Compound, Symmetry, Case, Theory, Remark, Result, expt.
TaRhCoZn, No. 119, "(100)-oriented surface, 4.0 Å thin film", r²SCAN, -, E_surf 2.4 J/m^2, -
InGa5Se2S4, No. 8, "sheet, N = 2 layers", HSE12, doubtful, electron affinity (EA) 3.9 eV, -
In2HfO5, -, "(001) film, thickness ≈ 11 Å, indices referred to the ordered cell", GGA-PBEsol, -, electron affinity (EA) 4.1 eV, -
Hf2Sb, No. 139, "Si_{Sb} defect, 1/16 substitution", r²SCAN, -, substitution energy E_sub 0.3 eV, -
TaNbMo6, No. 123, "Hf_{Nb} defect, 1/4 substitution", HSEsol, -, density of states within about 0.4 eV of the Fermi energy 0.437 states/eV per atom, -
Mg3Ni2Ga, No. 227, -, DFT-LDA, -, density of states within about 0.4 eV of the Fermi energy 0.450 states/eV per atom, -
Ti2Al, No. 139, -, HSE, -, density of states within about 0.4 eV of the Fermi energy 0.462 states/eV per atom, -
BaMg3, No. 225, -, r2SCAN+SOC, -, calculated bandgap 0.0 eV, -
Ga7AlP4As4, No. 160, "neutral V_{As} defect (site 3 of 4), cell size N_atoms = 48", MS0, doubtful, total spin moment m_s of the cell 1 μB, -
Ga2SeS, No. 160, "sheet, 1 monolayer", rev-vdW-DF2, -, average electron effective mass 0.19 m0, -
NaNbO3, R3c, "Cd substituting for Na, 1 in 8", DFT-LDA, -, calculated largest energy gap near the Fermi level 2.182 eV; calculated E_LUMO − E_HOMO 0.000 eV, "undoped NaNbO3 (Pbcm): band gap 3.78 eV (295 K, spectroscopic ellipsometry)"
Zn6S2Se3Te, No. 8, "neutral S_{Se} defect (site 2 of 3), cell size N_atoms = 36", r2SCAN+SOC, -, calculated largest energy gap near the Fermi level 1.541 eV; calculated E_LUMO − E_HOMO 1.541 eV, -